Within HSE03, cubic antiperovskite Ca$_3$GeO (remark: doubtful: differences from other cells or methods may come from unequal k-meshes, smearings or other settings) is found to have a calculated band-gap energy of 0.40 eV. Experiment gives Ca3GeO (Imma) an optical gap of 0.8 eV (from a Tauc plot for a direct gap, at room temperature, by diffuse reflectance, on a pressed powder).
tetragonal ordered PbSe$_{0.5}$S$_{0.5}$ (space group P4/mmm) (periodic 1/1 multilayer) was studied in HISS, where its calculated band-gap energy equals 0.80 eV. In the lab, PbSe0.5S0.5 (alloy, Fm-3m) shows a band gap of 0.33 eV (300 K).
Within HSE, Co2GaGe (space group Fm-3m) is found to have a calculated band-gap energy of 0.00 eV.
Within GGA-PBEsol, orthorhombic Ge1 Ru1 Ta1 (space group Pnma) is found to have a calculated band-gap energy of 0.00 eV.
monoclinic ordered CaMo$_{0.5}$W$_{0.5}$O$_4$ (space group P2/c) (periodic 2/2 multilayer) was studied in TPSSh, where its calculated band-gap energy equals 4.48 eV.
Within r²SCAN, Ca3SiO (space group Pm-3m) is found to have a calculated band-gap energy of 0.18 eV. As measured, Ca3SiO (Pnma) has a band gap of 0.87 eV (powder, diffuse reflectance).
Within PBEsol+U, Eu4As2O (space group I4/mmm) is found to have a calculated band-gap energy of 0.00 eV.
Within HSE, a sheet of Mn2Ga2Se5 (two layers, turned 180°, Se over a deeper Se) (remark: doubtful) is found to have a calculated band-gap energy of 0.46 eV.